Simulation summary

TaNb3Bi4 (Pmm2), uniaxially strained by -2% along [001] by PBE -> cell length a 3.864 Å, unit cell dimension b 3.879 Å, c-axis lattice parameter 12.32 Å, ρ_calc 11.65 g/cc, average distance from each atom to its closest neighbor 2.883 Å, shortest Bi–X distance (X in the first shell) 2.878 Å
NaMgAs (P4/nmm), biaxially strained by -1.5% in the (001) plane by PET-OMAD-S (machine-learned potential) -> strain energy per atom 2.466 meV/atom, average in-plane normal stress (+ tensile, − compressive) -1.206 GPa
ErNbO4 (I-4m2) by SevenNet-0 (machine-learned potential) -> lowest zone-center optical phonon frequency (negative if imaginary) -152.0 1/cm
Ba3AlNbO7 (I4mm) by SevenNet-l3i5 (machine-learned potential) -> average volume per atom 15.3 Å^3/atom
WMoSSe3 (Cm) by optB88-vdW (remark: doubtful) -> m_e* 0.54 m_e
Ag2HgGeS4 (I-4) by PBE0@PBE -> computed bandgap energy 2.09 eV
PbTaCSn (R3m) by LDA -> density of states within about 0.2 eV of the Fermi energy 0.503 states/eV per atom, avg. Fermi velocity v_F 6.341 10⁵ m/s
HfTiZr2O8 (P-42m), -1.5% uniaxial strain along [001] by PBE -> average volume per atom 11.0 Å^3/atom
WN (P63/mmc) by PBEsol -> density of states within about 0.2 eV of the Fermi energy 0.308 states/eV per atom, total energy with respect to the P63mc structure -0.21 meV/atom
W2Se3Te, sheet by RPBE -> hole effective mass m_h* harmonically averaged over directions 0.457 m_e
In2Te5 (I4/m) by PBE -> average volume per atom 36.9 Å^3/atom [experimental value: In2Te5 (C2/c): volume 35.19 Å³/atom (diffraction)]
γ-Ta5Si3 by r2SCAN -> density of states within about 0.4 eV of the Fermi energy 0.578 states/eV per atom
AgCuAl (C2/m), -1.5% biaxial strain in the (001) plane by r2SCAN -> average volume per atom 14.4 Å^3/atom
ThGa2 (P6/mmm), +1.5% biaxial strain in the (0001) plane by PBEsol (remark: without LO-TO splitting) -> maximum zone-center phonon frequency (no LO-TO splitting) 248 1/cm
Hf4WC5 (R-3m), biaxially strained by +1% in the (0001) plane by PBEsol -> ε_⊥ (normal to the (0001) plane) -0.616 %
Ga7AlP3As5 (Pm), biaxially strained by +2% in the (001) plane by PBEsol -> hole effective mass m_h* harmonically averaged over directions 0.129 m_e, strain energy per atom 8.614 meV/atom, average in-plane normal stress (+ tensile, − compressive) 3.192 GPa
Ru4Co (P-3m1) by PET-OMat-S (machine-learned potential) -> G_H 156.0 GPa, VRH Young's modulus 391.4 GPa, elastic stiffness c11 492.3 GPa, elastic stiffness c12 159.2 GPa, elastic stiffness c13 143.2 GPa, elastic stiffness c33 516.0 GPa
LaScAl2O6 (I-42m) by r2SCAN -> average volume per atom 10.2 Å^3/atom
CsCl-type ZrCo by PBEsol -> average volume per atom 15.5 Å^3/atom [experimental value: volume 16.29 Å³/atom (diffraction)]
CaCo2P2 (I4/mmm) by PBE+D2 (remark: doubtful: it includes the strain energy of another functional's geometry) -> E_f -0.91 eV/atom
Sb4As3I3 (C2/m) by LDA -> average volume per atom 29.3 Å^3/atom
HgCuC2O6 (R-3) by MACE-MPA-0 (machine-learned potential) -> elastic stiffness c11 77.94 GPa, elastic stiffness c12 167.6 GPa, elastic stiffness c13 63.23 GPa, elastic stiffness c33 112.8 GPa, elastic stiffness c44 -6.67 GPa
CaF2 (Pmc21) by HSEsol -> computed bandgap energy 8.54 eV [experimental value: CaF2 (Fm-3m): band gap 12.1 eV (bulk)]
MgZn2O3 (P63mc) by MACE-MPA-0+D3(BJ) (machine-learned potential) -> relative energy taking the P3m1 atomic ordering with 33% unlike-species pairs as zero 1.229 meV/atom